crystal	space group	experimental value	theory	shear modulus G [GPa]	E [GPa]
TiNi<sub>2</sub>Rh	P4/mmm, No. 123	-	r2SCAN	114	292
Ni<sub>5</sub>O<sub>8</sub>	R-3m, No. 166	-	r²SCAN+U	75	189
Sc<sub>4</sub>Cu<sub>2</sub>O	I4/mmm, No. 139	-	r2SCAN	26	72
chalcopyrite MgSnP<sub>2</sub>	-	-	r²SCAN+rVV10	29	75
YCuSn<sub>2</sub>	P2<sub>1</sub>/m, No. 11	-	r2SCAN	30	78
Pd2Ag5Au2	P-1	-	r2SCAN	37	100
CaIr<sub>3</sub>B<sub>2</sub>	P6/mmm, No. 191	-	r2SCAN	141	355
Au2RhIn	P4/mmm	-	r2SCAN	54	144.7
Fe<sub>5</sub>Ir<sub>7</sub>	Cmmm, No. 65	-	r2SCAN	135	345
Zr<sub>4</sub>NbTe<sub>4</sub>	I4/m, No. 87	-	r²SCAN+rVV10	32	84
La<sub>3</sub>ScO<sub>6</sub>	Ia-3, No. 206	-	r2SCAN	46.3	124
Nb<sub>3</sub>AlC<sub>2</sub>	P6<sub>3</sub>/mmc, No. 194	-	r2SCAN	149	362
half-Heusler YPdBi	F-43m	-	r2SCAN	42	109
CeThN<sub>2</sub>	R-3m, No. 166	-	r2SCAN	84	210
CoGa2O4	Fd-3m	-	r2SCAN	80	212
Co2TiSi	Fm-3m	-	r2SCAN	117	298
tristrontium aluminate	R-3, No. 148	-	r2SCAN	52	134
PbFe2(AsO4)2(OH)2	C2/m	-	r²SCAN+U	46	120
calcium selenate	I4<sub>1</sub>/a, No. 88	-	r²SCAN+rVV10	47	120
Rb<sub>2</sub>Ba<sub>2</sub>O<sub>3</sub>	R-3m, No. 166	-	r2SCAN	11	26
Mg5TeS4	I4/mmm	-	r2SCAN	48	117
HfPdAl	Amm2, No. 38	-	r2SCAN	85	216
A-type scandium oxide	-	Sc2O3 (Ia-3): shear modulus = 90.5 GPa (on a polycrystal), Young's modulus = 228 GPa (polycrystal, 99.8% dense, ultrasonic pulse-echo)	r2SCAN	42	118
MgMnTe<sub>2</sub>	P-4m2, No. 115	-	r2SCAN	13	35
Ba<sub>4</sub>SnS<sub>5</sub>	I4, No. 79	-	r²SCAN+rVV10	20	53
B1 titanium monoxide	-	-	r2SCAN	70.8	189
SrAg<sub>6</sub>Ge<sub>2</sub>	P4/mmm, No. 123	-	r2SCAN	27	72
K<sub>3</sub>Fe<sub>2</sub>Se<sub>4</sub>	Pnma, No. 62	-	r²SCAN+rVV10	13	34
Cd<sub>5</sub>Se<sub>4</sub>S	P3m1, No. 156	-	r²SCAN+rVV10	14	39
GdCuO<sub>3</sub>	R-3c, No. 167	-	r²SCAN+U	75	198
As<sub>2</sub>TeSe<sub>2</sub>	Pmn2<sub>1</sub>, No. 31	-	r2SCAN	6	16
U3O8(OH)2	P-1	-	r2SCAN	27	70